Simulation summary

formula & symmetry & case & functional & remark & average volume per atom [Å³/atom] & experiment \\
\hline
Sr2FeB2O6 & P2_1/c & - & PBE+U & - & 13 & - \\
K2TeOF4 & Cmcm & at 3 GPa & r2SCAN & - & 16 & K2TeOF4 (Cmcm) at ambient pressure: volume = 17.95 Å³/atom (diffraction) \\
Ni2Ge & Pnma & +1.5% (010) biaxial strain & CHGNet 0.3.0 (machine-learned potential) & - & 12 & - \\
AgF & P63/mmc & - & PBE & - & 19 & AgF (Fm-3m): volume = 14.89 Å³/atom (diffraction) \\
HfZr3O8 & Pm & +1.2% (001) biaxial strain & PBEsol & - & 12 & - \\
W2CAl & R-3m & - & r2SCAN & - & 13 & - \\
diamond (C) & - & -1.5% (111) biaxial strain & non-SCC DFTB (tight binding) & - & 6 & unstrained C (Fd-3m): volume = 5.67 Å³/atom (diffraction) \\
Na2Ca3Te4 & P-43m & - & PET-OMAD-S (machine-learned potential) & - & 41 & - \\
antifluorite Li2O & - & +3.6% (110) biaxial strain & PBEsol & - & 8 & unstrained Li2O (Fm-3m): volume = 8.26 Å³/atom (diffraction) \\
Pb2SnTiO6 & Amm2 & - & AM05 & doubtful & 13 & - \\
Hf3TiO8 & I-42m & uniaxially strained by -1.2% along [110] & PBE & - & 11 & - \\
Cr4MnFeB4 & P4/m & uniaxially strained by +1.5% along [001] & PBEsol & - & 9 & - \\
Mg3S2Se & Cm & - & PBEsol & - & 24 & - \\
Ti4CrAlN2 & P-6m2 & uniaxially strained by +1% along [0001] & MACE-MPA-0 (machine-learned potential) & - & 13 & - \\
L12 MgAg3 & - & - & r2SCAN & - & 17 & volume = 17.34 Å³/atom (diffraction) \\
ZrTiSiGe & Pmmm & uniaxially strained by +2% along [001] & PBE & - & 17 & - \\
NaZnHCl2 & Pmmm & under an applied pressure of 20 GPa & PBE & - & 13 & - \\
Ag2CuNbO4 & P-6m2 & - & MACE-MPA-0 (machine-learned potential) & - & 14 & - \\
TiMo & R-3m & - & PET-OMat-S (machine-learned potential) & - & 16 & - \\
Sn2ZnO3 & C2/m & - & LAK & - & 17 & - \\
Pt2Ni2GeSi3 & Pm & -0.8% (001) biaxial strain & PET-OMat-S (machine-learned potential) & - & 14 & - \\
SrPCl & I4mm & - & PET-OMat-S (machine-learned potential) & - & 32 & - \\
orthorhombic GeSe & - & uniaxially strained by -4.5% along [001] & LDA & - & 21 & unstrained GeSe (Pnma): volume = 22.91 Å³/atom (diffraction) \\
TiWN & P3m1 & - & rVV10 & - & 12 & - \\
Sr2PbZrO6 & P4/mmm & - & PBEsol & - & 15 & - \\
Li2PtGa & F-43m & - & PBE & - & 14 & volume = 13.97 Å³/atom (diffraction) \\
α-TeO2 & - & uniaxially strained by -3.6% along [110] & PET-OMAD-S (machine-learned potential) & - & 14 & unstrained TeO2 (P41212): volume = 14.66 Å³/atom (diffraction) \\
rutile TiO2 & P42/mnm & - & PBEsol & - & 10 & volume = 10.39 Å³/atom (300 K, diffraction) \\
TaVO5 & Pm & - & PET-MAD-S 1.6 (machine-learned potential) & - & 12 & TaVO5 (Pnma): volume = 16.19 Å³/atom (diffraction) \\
Cu2SnS3 & Cc & - & PBEsol & - & 20 & volume = 20.11 Å³/atom (diffraction) \\
LaNiBN & P4/nmm & +3% (100) biaxial strain & PBEsol & - & 13 & unstrained LaNiBN (P4/nmm): volume = 13.29 Å³/atom (diffraction) \\
GeBiSb3Te7 & P3m1 & -4.5% (11-20) biaxial strain & rev-vdW-DF2 & - & 30 & - \\